Computed values

According to SCAN+rVV10, GeSi3 (space group P-4m2) has a cell volume per atom of 20.4 Å^3/atom. According to SevenNet-l3i5 (machine-learned potential), V3CP (space group Cmcm) has a cell volume per atom of 11.4 Å^3/atom. In the lab, unstrained Ni2B (I4/mcm) shows a volume of 8.82 Å³/atom (diffraction). According to mBEEF, dinickel boride (Ni2B) (space group I4/mcm) ([001] axis strained uniaxially by -0.5%) has a cell volume per atom of 8.4 Å^3/atom. At the DFT-PBEsol level, H4CrO2Cl2 (space group C2/m) (parallel spin alignment) shows a cell volume per atom of 12.7 Å^3/atom. At the rMS-RPBEl level, Ta3MoN2 (space group P3m1) (-1.5% biaxial strain in the (0001) plane) shows a cell volume per atom of 13.0 Å^3/atom. At the DFT (LDA) level, Mo2WTaC4 (space group P3m1) shows a cell volume per atom of 10.2 Å^3/atom. Experiment gives SnTi2 (P63/mmc) a volume of 17.81 Å³/atom (diffraction). At the MS1 level, SnTi2 (space group P63/mmc) shows a cell volume per atom of 18.1 Å^3/atom. According to DFT-PBEsol, CdMg2ZnS4 (space group P3m1) (P3m1 order with 30% unlike pairs) has a cell volume per atom of 22.2 Å^3/atom. At the r²SCAN+D3(BJ)-ATM level, Ba3OS2 (space group P-3m1) (ordered, space group P-3m1, 17% unlike pairs) shows a cell volume per atom of 28.3 Å^3/atom. At the r²SCAN+D3(BJ) level, GeH3BCl5NSi (space group P21/m) (at p = 1 GPa) shows a cell volume per atom of 18.2 Å^3/atom. At the DFT-HSE06 level, AlRuNbMg (space group F-43m) shows a cell volume per atom of 15.3 Å^3/atom. According to r²SCAN+rVV10, V2Ta2NiCo6 (space group P3m1) (-4.5% biaxial strain parallel to (0001)) has a cell volume per atom of 11.5 Å^3/atom. At the DFT-PBEsol level, Cu3TeS3F (space group R3m) shows a cell volume per atom of 18.0 Å^3/atom. According to DFT-r2SCAN, BaSrLi2P2 (space group P-3m1) has a cell volume per atom of 23.8 Å^3/atom. At the DFT-PBEsol level, CdPb4S4Se (space group R3m) shows a cell volume per atom of 25.0 Å^3/atom. According to DFT-r2SCAN, Al3NiPd2Zr3 (space group P-62m) ([11-20] axis strained uniaxially by -0.5%) has a cell volume per atom of 17.0 Å^3/atom. According to DFT-HSE06, SnIn2MgAs4 (space group P1) has a cell volume per atom of 28.0 Å^3/atom. According to DFT-PBEsol, HgKRbSb (space group P63mc) has a cell volume per atom of 37.0 Å^3/atom. According to DFT-PBEsol, Ti4NiAl5 (space group P4/mmm) has a cell volume per atom of 15.0 Å^3/atom. According to rVV10, niobium disulfide (NbS2) (space group P63/mmc) ([11-20] axis strained uniaxially by -3%) has a cell volume per atom of 19.4 Å^3/atom. Experiment gives C11H8BrN3O (P-1) a volume of 11.07 Å³/atom (298 K, diffraction). According to HSE06+D3, C11H8BrN3O (space group P-1) has a cell volume per atom of 10.9 Å^3/atom. According to CHGNet 0.3.0 (machine-learned potential), GaNi3 (space group I4/mmm) has a cell volume per atom of 11.4 Å^3/atom. According to HSE12s, MoTiHf4 (space group Amm2) (at p = 4 GPa) has a cell volume per atom of 20.0 Å^3/atom. At the DFT-r2SCAN level, Hg3MgS3Te (space group P3m1) shows a cell volume per atom of 27.5 Å^3/atom.